We ran WC on sodium germanate (space group Cmc2_1, No. 36) and found that its hole mass (harmonic mean over directions) is 3.266 m_e.
When TiNbC2 (space group P4/mmm, No. 123) is calculated with LDA, the volume is 10.3 Å³ per atom.
When CuZrWO6 (space group P42nm) (+1% biaxial strain in the (110) plane) is calculated with PBEsol, the strain normal to the (110) plane is -0.852 %.
We ran PET-MAD-S 1.6 (machine-learned potential) on TaNbN (space group P4/nmm, No. 129) and found that its energy of formation is -0.86 eV per atom.
We ran LDA on Mg3ZnO4 (space group Pm-3m) and found that its lowest optical phonon at the zone centre (negative if imaginary) is 187.2 cm⁻¹ and its mean electronic relative permittivity is 3.700.
When Ti3C2Si MAX phase (+1.6% biaxial strain in the (0001) plane) is calculated with LDA, the volume is 11.7 Å³ per atom. Experimentally, unstrained Ti3C2Si (P63/mmc) has a volume of 11.89 Å³/atom (diffraction).
When PtCoNiSi6 (space group P3m1, No. 156) is calculated with PBE (remark: doubtful: it includes the strain energy of another functional's geometry), the energy of formation is -0.38 eV per atom.
We ran PBEsol on ZrMnAu (space group C2/m) (-3% biaxial strain in the (010) plane, other dimensions held) and found that its density of states within about 0.2 eV of the Fermi level is 0.879 states/eV per atom, its spin polarisation near the Fermi level is -1.55 %, its largest spin moment on one atom is 2.879 μB and its mean in-plane stress, positive in tension is -10.28 GPa.